First-principles data

formula	space group	system	measured	functional	remark	result
monoclinic NbTaW₂	C2/m	-	-	BLYP	doubtful: it includes the strain energy of another functional's geometry	heat of formation 0.0 eV/atom
orthorhombic CLi	Immm	-1% (001) biaxial strain	-	DFT-PBE	-	longest C–X distance (X = first-shell neighbor) 1.257 Å; ε_⊥ (normal to the (001) plane) 0.337 %
2H-tungsten diselenide	-	-	smallest direct gap 1.71 eV (2H, 77 K, A exciton transition energy, exciton binding not added)	GW (G₀W₀@PBE)	doubtful	calculated minimum direct band gap 2.130 eV
tetragonal O₂TeV₂	I4₁md	-	-	DFT-PBEsol	-	near-Fermi-level density of states (DOS, window half-width ≈ 0.2 eV) 0.868 states/eV per atom; spin polarisation near the Fermi level 70.55 %; maximum site-projected spin moment 1.353 μB
YAlN2	R-3m	-	-	DFT-PBEsol	-	wavenumber of the lowest-lying optical phonon at the Brillouin zone centre (negative if imaginary) 122.3 1/cm
orthorhombic Co₂NiSi₃Ti₃	Amm2	-	-	DFT-r2SCAN	-	near-Fermi-level density of states (DOS, window half-width ≈ 0.2 eV) 0.669 states/eV per atom
rhombohedral GaN₅Sc₃Y	R3m	at the lattice parameters of YSc₃InN₅	-	DFT-PBEsol	-	⟨d_NN⟩ 2.275 Å; average of the 6 shortest interatomic distances from the Ga site 2.231 Å
tetragonal aluminum arsenate	I-4	at the lattice parameters of AlPO₄	-	GW (G₀W₀@PBE)	-	calculated band gap 7.3 eV
orthorhombic GeO₈Si₂Zr	Imm2	-	-	HSE06@PBE	-	calculated minimum direct band gap 4.653 eV
tetragonal AgGaMnNi	P4mm	-	-	DFT-PBE	-	near-Fermi-level density of states (DOS, window half-width ≈ 0.2 eV) 0.577 states/eV per atom; average Fermi velocity 3.715 10⁵ m/s; spin polarisation near the Fermi level -31.38 %; maximum site-projected spin moment 3.086 μB
rhombohedral C₂SiTa	R3m	-	-	DFT-PBEsol	-	near-Fermi-level density of states (DOS, window half-width ≈ 0.2 eV) 0.387 states/eV per atom; average Fermi velocity 3.724 10⁵ m/s
LiGaVS4	Imma	-	-	SevenNet-l3i5 (machine-learned potential)	-	B_0 58 GPa
TaWS3Se	-	sheet	-	DFT-PBEsol	-	near-Fermi-level density of states (DOS, window half-width ≈ 0.2 eV) 0.491 states/eV per atom
monoclinic Si₆TaTiW	P2	under uniaxial strain of -1.5% in the [001] direction	-	DFT-r2SCAN	-	near-Fermi-level density of states (DOS, window half-width ≈ 0.2 eV) 0.309 states/eV per atom; strain energy per atom 3.776 meV atom⁻¹; stress along the uniaxial loading direction (positive for tension) -5.762 GPa
tetragonal CoNiRuSi₆	I4mm	-	-	DFT-PBEsol	-	heat of formation -0.5 eV/atom
TiWO4	I-4m2	-	-	vdW-DF-C09	-	near-Fermi-level density of states (DOS, window half-width ≈ 0.2 eV) 0.294 states/eV per atom
trigonal AlCuNi	P3m1	-	-	PET-OMat-S (machine-learned potential)	without LO-TO splitting	ω_max(Γ) 337 1/cm
GaInAsSb	R3m	-	-	DFT (LDA)	-	heat of formation -0.2 eV/atom
epsilon-tantalum nitride	P-62m	+3% (0001) biaxial strain	unstrained TaN (ε, hexagonal, P-62m): band gap 0 eV (a metal, no gap)	DFT (LDA)	-	calculated band gap 0.0 eV
hexagonal Br₂IK₃	P-6m2	-	-	MS2	doubtful: it includes the strain energy of another functional's geometry	heat of formation -1.8 eV/atom
Al₂GaIn₃Se₆	-	two-dimensional (2D) nanosheet, +0.75% in-plane biaxial strain	-	WC	-	strain energy per atom 0.687 meV atom⁻¹; average in-plane stress (tensile positive) 0.590 N/m
rhombohedral AsCdClZn	R3m	-	-	PBEsol+D3(BJ)	without LO-TO splitting	ω_max(Γ) 258 1/cm
orthorhombic perovskite magnesium metagermanate	-	under uniaxial strain of -1.5% in the [001] direction	unstrained MgGeO3 (Pbca): optical gap 5.68 eV (polycrystal, 295 K, diffuse reflectance)	HSE06@PBE	-	calculated band gap 4.8 eV
hexagonal Co₂Fe	P-6m2	+1.2% (0001) biaxial strain	-	EAM (force field)	-	cell volume per atom 11 Å3/atom